crystal & symmetry & system & functional & remark & result & observed \\
\hline
C$_{14}$H$_{18}$Br$_{2}$At$_{2}$N$_{2}$ & P$\bar{1}$ & at 4.5 GPa & HSE & doubtful: the cell isn't fully relaxed & atomic volume 10.2 Å^3/atom & - \\
AgNCO & P2$_{1}$/m & at 4.5 GPa & PBEsol+D3(BJ) & - & electron band mass 1.56 m_0 & - \\
MgZn$_{6}$S$_{6}$Se & R3m & +2% biaxial strain in the (0001) plane & GGA-PBEsol & - & atomic volume 20.7 Å^3/atom & - \\
ZrW$_{2}$AlC$_{2}$ & P6$_{3}$/mmc & on the lattice of TiW2AlC2 & TASK & - & DOS within ~0.4 eV of E$_{F}$ 0.379 states/eV per atom & - \\
Sc$_{6}$InBAl$_{4}$N$_{12}$ & Cm & - & PET-OMAD-S+D3(BJ) (machine-learned potential) & - & formation enthalpy -1.41 eV/atom & - \\
RhAg$_{3}$Pd$_{2}$ & P4/mmm & - & r²SCAN & - & DOS within ~0.2 eV of E$_{F}$ 0.659 states/eV per atom; spin polarization P close to the Fermi level -43.21 %; maximum site-projected spin moment 0.974 Bohr magnetons & - \\
CaBiO2Br & C2/m & - & HSE & - & calculated min. direct gap 3.268 eV & - \\
MgSi$_{12}$ & - & freestanding sheet & GGA-PBEsol & - & work function φ 4.66 eV & - \\
MgFe$_{2}$B$_{2}$ & I4/mmm & - & GGA-PBEsol & not the ground state & atomic volume 9.8 Å^3/atom & - \\
BaZn$_{2}$Bi$_{2}$ & I4/mmm & - & GGA-PBEsol & - & formation enthalpy -0.41 eV/atom & - \\
KInO2 & R-3m & on the lattice of AgInO2 & SevenNet-l3i5 (machine-learned potential) & - & C11 184.9 GPa; C12 80.02 GPa; C13 90.82 GPa; C33 331.1 GPa; C44 -72.64 GPa & - \\
InVF$_{6}$ & Fm$\bar{3}$m & - & r²SCAN & - & formation enthalpy -2.98 eV/atom & - \\
ZrTiO4 & P-421m & +2% uniaxial strain along [001] & GW (G0W0 from r2SCAN) & - & calculated VBM–CBM gap 3.81 eV & unstrained ZrTiO4 (alloy, Pbcn): band gap 3.65 eV (diffuse reflectance at room temperature) \\
In5C3N & P63mc & - & SevenNet-0 (machine-learned potential) & - & formation enthalpy 0.74 eV/atom & - \\
FeTe (iron telluride) & Fm$\bar{3}$m & on the lattice of GaTe & PBEsol+DMFT & - & calculated VBM–CBM gap 0.00 eV & - \\
ordered Sn$_{0.2}$Ge$_{0.8}$S & Immm & - & GGA-PBEsol & - & atomic volume 19.9 Å^3/atom & - \\
TiHg & P4/nmm & - & r²SCAN & - & atomic volume 18.8 Å^3/atom & TiHg (P4/mmm): volume 18.29 Å³/atom (diffraction) \\
C$_{4}$H$_{7}$BrClNS$_{2}$ & Cc & at 1 GPa & HSE06+D3 & - & calculated min. direct gap 3.600 eV & - \\
Mg$_{3}$Cd$_{3}$S$_{4}$Se$_{2}$ & P3m1 & +3% biaxial strain in the (0001) plane & GAM & - & atomic volume 27.4 Å^3/atom & - \\
LaIn2O4 & Cmcm & - & HSE & - & atomic volume 14.3 Å^3/atom & - \\
Mg$_{4}$Zn$_{2}$S$_{3}$Te$_{3}$ & P3m1 & at 3 GPa & SOGGA & - & atomic volume 24.5 Å^3/atom & - \\
Pd2CuGa & P4/mmm & +0.8% biaxial strain in the (001) plane & SCAN & - & DOS within ~0.2 eV of E$_{F}$ 0.189 states/eV per atom; ⟨v$_{F}$⟩ 6.489 10⁵ m/s & - \\
RhPdO2 & R-3m & -2.4% uniaxial strain along [0001], other dimensions held & HSE & - & DOS within ~0.2 eV of E$_{F}$ 0.086 states/eV per atom & - \\
Sc5SiTe4 & I4/m & +3% biaxial strain in the (001) plane & HSE & - & calculated VBM–CBM gap 0.00 eV & - \\
DyCu3B2 & P6/mmm & - & PET-OMat-S (machine-learned potential) & - & atomic volume 12.0 Å^3/atom & - \\
Ru$_{3}$CuAl$_{2}$ & P3m1 & - & LDA & - & atomic volume 13.1 Å^3/atom & - \\
AgCuCoSn & Pmmm & +4.5% shear strain between [010] and [100] & GGA-PBEsol & - & lowest zone-center optical phonon frequency (negative if imaginary) 75.21 cm⁻¹ & - \\
LuPd$_{3}$Au & P1 & - & r2SCAN-L & - & DOS within ~0.4 eV of E$_{F}$ 0.502 states/eV per atom & - \\
V$_{3}$Co$_{2}$ & P4/mmm & on the lattice of V3Ru2 & r²SCAN & - & DOS within ~0.2 eV of E$_{F}$ 0.706 states/eV per atom; spin polarization P close to the Fermi level 44.44 %; maximum site-projected spin moment 1.586 Bohr magnetons & - \\
C$_{6}$H$_{8}$O$_{5}$ & P2/c & at 3 GPa & HSE06+D3 & - & calculated min. direct gap 4.299 eV & - \\
YFeO$_{3}$ (yttrium orthoferrite) & P4mm & - & HSE & not the ground state & magnetic moment per atom 1.00 μB per atom & - \\
Sc4Pd4SnPb & P4/mnc & - & MACE-MPA-0 (machine-learned potential) & - & atomic volume 19.7 Å^3/atom & - \\